Computed values

hexagonal yttrium indium gallium oxide (Y₂InGaO₆) in No. 187 by PBE0@PBE => calculated smallest direct gap 4.702 eV
tetragonal hafnium zirconium titanium sulfide (Hf₂ZrTiS₈) in No. 111 by DFT (LDA) => calculated smallest direct gap 0.539 eV
rhombohedral lithium titanium tungsten oxide (Li₂TiWO₆) in No. 146, under 6 GPa pressure by DFT-PBEsol => calculated smallest direct gap 3.621 eV
hexagonal NbYN₂S in No. 187 by DFT-PBEsol (remark: doubtful: the gap is so narrow that the bands may be crossed or inverted) => calculated smallest direct gap 0.428 eV
InGaAlAs3 in P3m1, +5.4% shear strain between [0001] and [11-20] by HSE06@PBE => calculated smallest direct gap 0.800 eV
CsY2CAs in P4mm, +1% biaxial strain in the (001) plane, other dimensions held by HSE06@PBE => calculated smallest direct gap 1.370 eV
orthorhombic potassium lead iodide (K₄PbI₆) in No. 55, ε_[001] = +1%, uniaxial by HSE06@PBE => calculated smallest direct gap 3.846 eV
rhombohedral GeC in No. 166, using the SiC cell parameters by DFT-PBE (remark: doubtful: the gap is so narrow that the bands may be crossed or inverted) => calculated smallest direct gap 2.139 eV
tetragonal magnesium cadmium zinc oxide (Mg₆CdZnO₈) in No. 123 by DFT-PBEsol => calculated smallest direct gap 2.806 eV
tetragonal rubidium lanthanum tin oxide (RbLaSn₂O₆) in No. 123 by DFT-PBEsol => calculated smallest direct gap 1.825 eV
HfZrN2F2 in P-4m2, +3% uniaxial strain along [110] by HSE06@PBE => calculated smallest direct gap 4.999 eV
trigonal ordered Mg₀.₅Zn₀.₅Te in No. 156 by PBE0 => calculated smallest direct gap 2.926 eV
orthorhombic SnGeSSe in No. 26 by HSE06@PBE => calculated smallest direct gap 1.379 eV
orthorhombic GeS, ε_[010] = -2%, uniaxial by HSE06@PBE => calculated smallest direct gap 1.697 eV [experiment: unstrained GeS (Pnma): smallest direct gap = 1.6 eV (single crystal, room-temperature absorption)]
ScPb2SbO6 in Fm-3m by DFT-r2SCAN => calculated smallest direct gap 3.251 eV
NaSr2LaTi4O12 in P-42m, -1.6% biaxial strain in the (001) plane by HSE03 => calculated smallest direct gap 3.110 eV
trigonal Al₂SSe₂ in No. 156, under 3 GPa pressure by DFT-HSE06 => calculated smallest direct gap 2.005 eV
cubic rubidium potassium calcium fluoride (RbKCa₂F₆) in No. 225, ε_[001] = +1%, uniaxial by HSE06@PBE => calculated smallest direct gap 8.524 eV
trigonal Mo₂W₂SeTe₇ in No. 156, -2% (0001) biaxial strain by rev-vdW-DF2 => calculated smallest direct gap 0.907 eV
HgMg2SeTe2 in P3m1, +2.4% biaxial strain in the (0001) plane by DFT-PBEsol => calculated smallest direct gap 0.337 eV
rhombohedral ordered In₀.₅Ga₁.₅O₃ in No. 146, -1.2% (0001) biaxial strain by DFT-PBE => calculated smallest direct gap 2.426 eV [experiment: In0.5Ga1.5O3 (alloy, monoclinic beta-Ga2O3 type (dominant), C2/m): band gap = 4.55 eV (film)]
orthorhombic barium copper tin selenide (BaCu₂SnSe₄) in No. 40, -2% (001) biaxial strain by HSEsol => calculated smallest direct gap 1.351 eV [experiment: unstrained BaCu2SnSe4 (orthorhombic, Ama2): band gap = 1.72 eV]
CaCl2 in P42/mnm by B3LYP => calculated smallest direct gap 7.205 eV [experiment: CaCl2 (Pnnm): band gap = 10.5 eV (single crystal, XPS and quantum yield)]
hexagonal ordered Si₁.₅Ge₁.₅N₄ in No. 174 by HSE06@PBE => calculated smallest direct gap 4.803 eV